DFT results

Formula  Space group  Case  Theory  Remark  Result  experiment
As2 S8 Ti1 Zn1  C2, #5  sheet, 1 layer  r²SCAN  -  theoretical bandgap energy 0.70 eV  -
(100) Hf1 O4 Si1 surface  Pmn2_1, #31  6.0 Å film  MACE-MPA-0+D3(BJ) (machine-learned potential)  -  E_surf 0.82 J/m2  -
Mg1 Se2 Zn1  P4/mmm, #123  As_{Se} (next to 4 Mg and 2 Zn), 1 in 16  GGA-PBEsol  -  density of states N(E) averaged over approximately EF ± 0.4 eV 0.229 states/eV per atom  -
Hf1 Pt1 Se4  C2/m, #12  sheet, 1 layer  PBE+D3(BJ)  -  mean nearest-neighbour distance 2.574 Å; vertical distance between the top and bottom atoms 3.403 Å; lattice constant a 3.725 Å; length of lattice vector b 12.32 Å  -
LiGaS2  I-42d  -  GGA-PBEsol  doubtful  cell parameter along the c axis 10.29 Å; mean nearest-neighbour distance 2.329 Å  -
HfS3  P21/m  -  PBE+D3(BJ)  doubtful  average ε∞ 7.764; zero-frequency electronic refractive index (directional average) 2.787  -
Al1 As2 In1  P-3m1, #164  -  GGA-PBEsol  -  formation energy per atom -0.12 eV/atom  -
(001) Li surface  Fm-3m, #225  6.5 Å film  GGA-PBEsol  -  E_surf 0.51 J/m2  -
Be1 S2 Sn1  Cm, #8  sheet, 2 layers  HSE06@PBE  doubtful  ionization potential 6.35 eV  -
Ba2 O4 Ti1  I4/mmm, #139  -  GGA-PBEsol  -  V/N 15.1 A^3/atom  Ba2 O4 Ti1 (P21/c): volume 17.65 Å³/atom (diffraction)
GaAl3PSb2As  Pm  -  r²SCAN  -  formation energy per atom -0.40 eV/atom  -
O3 Tl2  R-3c, #167  V_{Tl}[0], 30-atom cell  GGA-PBE  -  mean radial displacement of the defect's first coordination shell (positive outward) 0.225 Å; max. displacement of host atoms 0.274 Å  -
Ni1 S1  R-3m, #166  Cu_{Ni}, 1 in 14  GGA-PBE  -  ΔE_sub 0.10 eV  -
NaMo3S3  P63/m  -  GGA-PBE  -  formation energy per atom -0.73 eV/atom  -
orthorhombic CaZrO3  Pnma  (100) surface, 11.6 Å film  DFT-LDA  -  electron affinity (EA) 2.37 eV  -
CaNiH3  R-3m  Ti substituting for Ca, 1 in 7  revTPSS  -  density of states N(E) averaged over approximately EF ± 0.4 eV 0.201 states/eV per atom; spin polarization near the Fermi level 10.20 %; total spin magnetic moment of the cell 1.648 Bohr magnetons; maximum atom-resolved spin moment 1.182 Bohr magnetons  -